Computed values

Formula & Symmetry & System & Method & Atomic volume [Å³/atom] & measured \\
\hline
Na$_2$Li$_2$CaP$_2$ & R-3m & ε_[1-100] = -2.4%, uniaxial & r2SCAN meta-GGA & 19.2 & - \\
BaCaSbBr & R-3m & - & r2SCAN meta-GGA & 38.8 & - \\
BaPdGe$_3$ & I4mm & ε_[110] = -1%, uniaxial & HISS & 21.4 & - \\
ordered Hf$_{0.25}$Zr$_{0.75}$Al & Cm & - & HSE06 hybrid DFT & 19.3 & - \\
Li2Na2STe & P4mm & - & DFT (PBEsol) & 22.4 & - \\
Pt$_6$SnPb$_5$ & R32 & (0001) in-plane biaxial strain of -0.75% & rev-vdW-DF2 & 22.7 & - \\
Nb$_2$Co$_3$Ni$_3$ & C222 & - & r2SCAN+rVV10 & 12.1 & - \\
cadmium aluminum selenide & I-42m & - & r2SCAN meta-GGA & 25.8 & CdAl2Se4 (I-4): volume = 25.20 Å³/atom (diffraction) \\
Mg$_4$ZnGa & P4/mmm & - & HSE06 hybrid DFT & 20.2 & - \\
MgCu$_2$GeSe$_4$ & I-42m & - & r2SCAN meta-GGA & 22.6 & - \\
BaSr2Ti3O9 & P4/mmm & - & HSE06 hybrid DFT & 12.1 & - \\
Cd3HgS2Te2 & R3m & - & PBEsol+D3(BJ) & 28.0 & - \\
GaAl$_5$NAs$_5$ & P3m1 & - & HSEsol & 20.2 & - \\
In2Ga2AlP5 & R3m & - & GFN1-xTB (tight binding) & 23.5 & - \\
LaAu5Zn & I-4m2 & - & mBEEF & 19.0 & - \\
Ag$_3$NbS$_4$ & P-43m & - & PET-OMat-S+D3(BJ) (machine-learned potential) & 26.2 & - \\
Cu6AuAl & P-6m2 & - & DFT (PBEsol) & 12.5 & - \\
PtMn & P4/mmm & +1.6% uniaxial strain along [001] & r2SCAN meta-GGA & 14.8 & unstrained PtMn (P4/mmm): volume = 14.66 Å³/atom (diffraction) \\
PdNi$_2$Al & P4/mmm & ε_[001] = -1.5%, uniaxial & EAM (force field) & 13.5 & - \\
SnBr$_2$I$_2$ & C2/c & under 3 GPa pressure & r2SCAN+D3(BJ) & 33.7 & - \\
IrRh2Ga3 & P4/mmm & - & r2SCAN meta-GGA & 13.6 & - \\
AlCu & P6/mmm & +2.4% uniaxial strain along [1-100] & r2SCAN+D4 & 14.9 & unstrained AlCu (C2/m): volume = 14.03 Å³/atom (diffraction) \\
ordered CuIn$_{0.5}$Ga$_{0.5}$O$_2$ & C2/m & - & DFT (PBEsol) & 12.3 & - \\
CaScCu$_2$Pb$_2$ & P-3m1 & (0001) in-plane biaxial strain of +1% & r2SCAN+SOC & 22.1 & - \\